First-principles data

crystal & space group & system & functional & remark & result & lab value \\
\hline
α-platinum dioxide & P6$_{3}$mc, hexagonal & [1$\bar{1}$00] axis strained uniaxially by -1% & PBE+D3(BJ) & - & total energy per atom referenced to zero strain 1.227 meV atom⁻¹; axial stress under uniaxial loading (tensile positive) -3.071 GPa & - \\
NiMn & R$\bar{3}$m, rhombohedral & - & WC & - & DOS within ~0.2 eV of E$_{F}$ 1.750 states/eV per atom; mean Fermi speed 2.635 10⁵ m/s; maximum spin magnetic moment on a single atom 0.000 μB & - \\
cotunnite-type CaH2 & Pnma & - & PBEsol & - & calculated E$_{gap}$ 2.8 eV & - \\
Lu$_{2}$AsBi & R$\bar{3}$m, rhombohedral & in the Lu$_{2}$PBi lattice & SCAN & - & DOS within ~0.2 eV of E$_{F}$ 0.195 states/eV per atom; mean Fermi speed 7.276 10⁵ m/s & - \\
HfWO$_{5}$ & Pmn2$_{1}$, orthorhombic & +1% equibiaxial strain in (100) & r2SCAN & - & lattice parameter a 3.812 Å; lattice constant b 3.965 Å; length of lattice vector c 13.34 Å; density 7.287 g/cm³; mean distance to the closest neighbouring atom 1.893 Å; shortest Hf–neighbor distance in the first coordination shell 1.984 Å & - \\
ZrTiO$_{4}$ (zirconium titanate) & P$\bar{4}$m2, tetragonal & under 2.5 GPa pressure & rigid-ion Morse (force field) & - & minimum optical phonon frequency ω$_{min}$ at the Γ point (imaginary modes negative) -160.5 1/cm & - \\
VHfTaC$_{3}$ & P$\bar{3}$m1, trigonal & ordering with P$\bar{3}$m1 symmetry, 17% of pairs unlike & PBEsol & doubtful: it includes the strain energy of another functional's geometry & E − E(P$\bar{3}$m1 order, 33% unlike pairs) 14.24 meV atom⁻¹ & - \\
Na$_{2}$TaSbO$_{6}$ & Fm$\bar{3}$m, cubic & under 12 GPa pressure & HSEsol & - & calculated E$_{gap}$ 5.5 eV & - \\
Hg3SSeTe & P3m1, trigonal & - & Stillinger-Weber (force field) & - & volume 29 Å^3/atom & - \\
YSc$_{2}$Ga$_{2}$N$_{5}$ & Imm2, orthorhombic & - & LDA & - & electron effective mass m* 0.29 m0 & - \\
AgSn2 & Fm-3m & - & PBE & doubtful & mean Fermi speed 10.54 10⁵ m/s & - \\
InGa$_{2}$AlSb$_{4}$ & R3m, rhombohedral & [11$\bar{2}$0] axis strained uniaxially by -2% & MACE-MPA-0 (machine-learned potential) & - & volume 31 Å^3/atom & - \\
Fe$_{6}$Ga$_{2}$C & P4/mmm, tetragonal & -2.4% equibiaxial strain in (100) & PBEsol & - & magnetic moment per atom 1.1 μB/atom & - \\
HfTe$_{2}$ (hafnium ditelluride) & P$\bar{3}$m1, trigonal & - & LDA & - & volume 27 Å^3/atom & - \\
W$_{3}$MoSe$_{8}$ & P$\bar{6}$m2, hexagonal & - & GFN1-xTB (tight binding) & - & C$_{33}$ 76.30 GPa; C$_{44}$ 13.66 GPa & - \\
Ge3Si3N8 & P-6 & +1.6% biaxial strain in the (0001) plane & PET-OMat-S (machine-learned potential) & - & volume 12 Å^3/atom & - \\
Ca$_{3}$SiGe$_{5}$ & R3, rhombohedral & -1.6% equibiaxial strain in (0001) & PBE & - & out-of-plane strain normal to (0001) 1.375 % & - \\
S2 Se2 V1 W1 & P-6m2, hexagonal & in the unit cell of WMoS2Se2 & LDA & doubtful: the smearing may have much effect on the result & magnetic moment per atom 0.0 μB/atom & - \\
thenardite (sodium sulfate) & Fddd, orthorhombic & - & r²SCAN+D4 & - & formation energy per atom -2.0 eV/atom & formation enthalpy -1384.5 kJ/mol (298 K) \\
Th$_{2}$Sn$_{3}$Bi$_{3}$ & R$\bar{3}$m, rhombohedral & [0001] axis strained uniaxially by +3% & PBEsol & - & axial stress under uniaxial loading (tensile positive) 2.318 GPa & - \\
FePtNi$_{6}$ & P4/mmm, tetragonal & +1.5% [001] uniaxial strain, lateral dimensions fixed & SevenNet-0 (machine-learned potential) & - & total energy per atom referenced to zero strain 1.947 meV atom⁻¹; axial stress under uniaxial loading (tensile positive) 3.602 GPa & - \\
Li$_{3}$TaO$_{4}$ (lithium orthotantalate) & Pmn2$_{1}$, orthorhombic & [001] axis strained uniaxially by +0.5% & PBE & - & electron effective mass m* 0.68 m0 & - \\
Bi$_{4}$AsTe$_{4}$Cl & C2/m, monoclinic & -3% equibiaxial strain in (100) & PET-MAD-S 1.6+D3(BJ) (machine-learned potential) & - & volume 32 Å^3/atom & - \\
Pb$_{7}$Bi$_{4}$Se$_{13}$ & C2/m, monoclinic & [100] axis strained uniaxially by +0.5% & r²SCAN+rVV10 & - & calculated E$_{gap}$ 0.7 eV & unstrained Pb7Bi4Se13 (C2/m): optical gap 0.23 eV (at an unstated temperature, by diffuse reflectance) \\